{"formula": "rocksalt cesium bromide", "expt.": "CsBr (Pm-3m): static permittivity = 6.51 (298 K, at 2 MHz)", "xc": "LDA", "static ε_r": 5}
{"formula": "gallium nitride", "case": "-1.5% uniaxial strain along [0001]", "xc": "Tersoff (force field)", "strain energy E_s [meV per atom]": 2.582, "tension-positive uniaxial stress [GPa]": -4.814}
{"formula": "ordered W0.5Mo0.5", "sg": "Cmmm, #65", "case": "+1.5% biaxial strain in the (010) plane, other dimensions held", "xc": "PET-OMAD-S (machine-learned potential)", "remark": "without LO-TO splitting", "highest-frequency Γ mode without LO–TO splitting [1/cm]": 222}
{"formula": "ZrSiS", "sg": "P4/nmm", "case": "+0.8% biaxial strain in the (110) plane", "xc": "PBEsol", "ε_⊥ (normal to the (110) plane) [%]": -0.283}
{"formula": "HAuO2", "sg": "Pmn21, #31", "xc": "GLLB-SC", "calculated band gap [eV]": 2.4}
{"formula": "Li2MnCoAs2", "sg": "P-4m2", "case": "-2.4% biaxial strain in the (001) plane", "xc": "revTPSS", "magnetization M [μB per atom]": 0.4}
{"formula": "AlIn3P4", "sg": "P-43m", "case": "-1% uniaxial strain along [110]", "expt.": "AlIn3P4 (alloy, P63mc): band gap = 2.05 eV (nanostructure, 300 K, cathodoluminescence)", "xc": "GW (G₀W₀@PBEsol)", "calculated band gap [eV]": 1.8}
{"formula": "GaAlPBi", "sg": "Pm, #6", "xc": "MS2", "remark": "doubtful: it includes the strain energy of another functional's geometry", "energy relative to the Pmm2 ordering [meV per atom]": 18.65}
{"formula": "HfZrS4", "sg": "Cmmm", "xc": "PET-OMAD-S (machine-learned potential)", "energy relative to the P-4m2 phase [meV per atom]": -107.3}
{"formula": "ordered Ga0.5Al0.5As0.5Sb0.5", "sg": "P3m1, #156", "xc": "PBEsol", "remark": "doubtful", "Hill shear modulus [GPa]": 29.50, "E_Hill [GPa]": 75.93, "c11 [GPa]": 97.76, "c12 [GPa]": 45.68, "c13 [GPa]": 29.80, "c33 [GPa]": 129.4}
{"formula": "ordered Si0.5Ge0.5", "sg": "P3m1, #156", "xc": "GFN1-xTB (tight binding)", "volume per atom [Å³ per atom]": 23}
{"formula": "Mn2PCl", "sg": "P-6m2, #187", "case": "on the lattice of Mn2AsCl", "xc": "PBE+rVV10L", "maximum local spin moment [μ_B]": 3.909}
{"formula": "ordered Hf0.5Zr0.5O2", "sg": "P-4m2, #115", "case": "at 16 GPa", "xc": "PBEsol", "a-axis length [Å]": 3.503, "c-axis lattice parameter [Å]": 4.996, "ρ_calc [g cm⁻³]": 9.038, "⟨d_NN⟩ [Å]": 2.065, "shortest O–X distance (X in the first shell) [Å]": 2.059, "distance from oxygen to the furthest atom in its first coordination sphere [Å]": 2.070}
{"formula": "calcium cadmium cobalt oxide (CaCdCo4O8)", "sg": "F-43m, #216", "case": "at 10 GPa", "xc": "HSE06", "calculated band gap [eV]": 3.8}
{"formula": "TiNbAl2 intermetallic", "sg": "Fm-3m, #225", "xc": "MACE-MPA-0 (machine-learned potential)", "c11 [GPa]": 10.83, "c12 [GPa]": 159.3, "c44 [GPa]": 46.94}
{"formula": "niobium diselenide", "case": "2D sheet", "xc": "PBE", "formation energy per atom [eV per atom]": -0.9}